DFT results

compound & space group & case & experimental value & method & remark & result \\
\hline
WMo3Se8 & Pmm2 & - & - & GFN1-xTB (tight binding) & doubtful: it relaxed to a cell whose proportions differ from the given one's by over 8% & average volume per atom 19.7 A^3/atom \\
Hf$_2$Ti$_2$NbN$_5$ & No. 160 & -0.5% biaxial strain in the (0001) plane & - & PBE & - & lattice constant a 3.100 Å; c lattice constant 38.31 Å; crystal density 9.620 g/cm^3; average nearest-neighbor distance 2.186 Å; shortest center-to-vertex distance in the Hf coordination polyhedron 2.208 Å; distance from hafnium to the furthest atom in its first coordination sphere 2.247 Å \\
SbVS$_4$ & No. 187 & - & - & PBE+D3(BJ) & - & average volume per atom 19.2 A^3/atom \\
SiGe & No. 164 & - & - & GFN1-xTB (tight binding) & - & lowest zone-center optical phonon frequency (negative if imaginary) 47.76 cm-1 \\
PtS$_2$ & No. 164 & -1% biaxial strain in the (0001) plane & PtS2 (P-3m1): highest zone-centre phonon = 343 cm⁻¹ (film, Raman) & rVV10 & without LO-TO splitting & highest-frequency Γ mode without LO–TO splitting 322 cm-1 \\
Pb$_8$SnSiGe$_2$ & No. 139 & - & - & PET-OMat-S (machine-learned potential) & - & average volume per atom 32.9 A^3/atom \\
RuNiSi$_4$ & No. 166 & - & - & RPBE & doubtful: it includes the strain energy of another functional's geometry & ΔH$_f$ -0.24 eV per atom \\
ScNbO$_4$ & No. 4 & - & - & PBE & doubtful & reciprocal of the direction-averaged inverse hole effective mass 1.720 m_e \\
CaSrZrSnO$_6$ & No. 123 & - & - & PBEsol & - & conduction-band effective mass 0.37 m_e \\
WMoS$_2$Se$_2$ & No. 6 & -1.5% biaxial strain in the (001) plane & - & MACE-MPA-0+D3(BJ) (machine-learned potential) & - & average volume per atom 18.5 A^3/atom \\
SnSi$_3$Ge$_4$ & No. 38 & +1.2% uniaxial strain along [010] & - & GFN1-xTB (tight binding) & - & theoretical E$_g$ 0.00 eV \\
Cd4Se3Te & P3m1 & +2.4% biaxial strain in the (0001) plane & - & bond-order (force field) & - & total energy per atom referenced to zero strain 8.397 meV per atom; direction-averaged in-plane stress σ$_{ip}$ (positive for tension) 1.887 GPa \\
Al2B3N4P & Cm & at 6 GPa & - & rev-vdW-DF2 & - & distance from boron to the furthest atom in its first coordination sphere 1.404 Å; (V − V$_0$)/V$_0$ -7.464 % \\
AlBAs$_2$ & No. 160 & -1.5% uniaxial strain along [0001] & - & PBE0@PBE & - & theoretical E$_g$ 1.81 eV \\
GeSe & - & sheet, +0.75% biaxial strain in its plane & - & PBEsol+SOC & - & ionisation energy 4.43 eV \\
AlN & F-43m & - & AlN (P63mc): volume = 10.43 Å³/atom (diffraction) & LDA & - & average volume per atom 10.3 A^3/atom \\
Hg$_5$Te$_3$S$_2$ & No. 139 & on the lattice of In5Te3S2 & - & PBEsol & - & density of states N(E) averaged over approximately E$_F$ ± 0.2 eV 0.519 states/eV per atom \\
Tl$_3$AsSe$_3$ & No. 160 & at 1 GPa & Tl3AsSe3 (R3m) at ambient pressure: band gap = 1.3 eV & GW (G0W0 from PBE) & - & theoretical E$_g$ 0.98 eV \\
YSc2InN4 & I4/mmm & - & - & PBE & doubtful: it includes the strain energy of another functional's geometry & energy per atom referenced to the I$\bar{4}$m2 atomic arrangement 20.39 meV per atom \\
MgZn & Pm-3m & - & - & PBEsol & doubtful: it includes the strain energy of another functional's geometry & ΔE relative to P63/mmc 15.02 meV per atom \\
NbZr$_2$O$_6$ & No. 71 & at 4 GPa & - & PBEsol & - & density of states N(E) averaged over approximately E$_F$ ± 0.2 eV 0.609 states/eV per atom \\
AuCu$_3$Ge$_4$ & No. 10 & +1.5% uniaxial strain along [100] & - & PBEsol & - & distance from germanium to the furthest atom in its first coordination sphere 2.656 Å; average Poisson strain -0.433 % \\
ZnAl$_2$CGe & No. 156 & at 16 GPa & - & PBE & - & crystal density 4.986 g/cm^3; shortest center-to-vertex distance in the Ge coordination polyhedron 2.428 Å \\
Sr$_2$InNbO$_6$ & No. 225 & - & Sr2InNbO6 (P21/c): volume = 13.35 Å³/atom (diffraction) & SevenNet-0 (machine-learned potential) & - & average volume per atom 14.2 A^3/atom \\
4H-SiC & P63mc & started as P63mc (form 2) & SiC (3C, F-43m): smallest direct gap = 5.8 eV (X5v-X1c critical point transition, assigned with band calculation, reflectivity) & PBE & - & theoretical E$_g$ (direct) 3.360 eV \\
MgAg$_3$ & No. 194 & - & - & PET-OMat-S (machine-learned potential) & - & lowest zone-center optical phonon frequency (negative if imaginary) 66.95 cm-1 \\
BaCaNb$_2$O$_6$ & No. 123 & on the lattice of SrCaNb2O6 & - & WC & - & density of states N(E) averaged over approximately E$_F$ ± 0.2 eV 0.230 states/eV per atom \\
GeSiO$_4$ & No. 69 & at 8 GPa & - & GLLB-SC & - & conduction-band effective mass 0.63 m_e \\
Eu$_2$STe & No. 123 & - & - & PET-OMat-S (machine-learned potential) & - & average volume per atom 30.7 A^3/atom \\
SnPtS$_4$ & No. 156 & - & - & r2SCAN+D3(BJ) & - & average volume per atom 21.1 A^3/atom \\
Hf2Nb2N3 & R3m & - & - & PBEsol & - & ΔH$_f$ -1.28 eV per atom \\
Ti2TaVSi8 & C222 & - & - & r2SCAN & - & density of states N(E) averaged over approximately E$_F$ ± 0.4 eV 0.294 states/eV per atom \\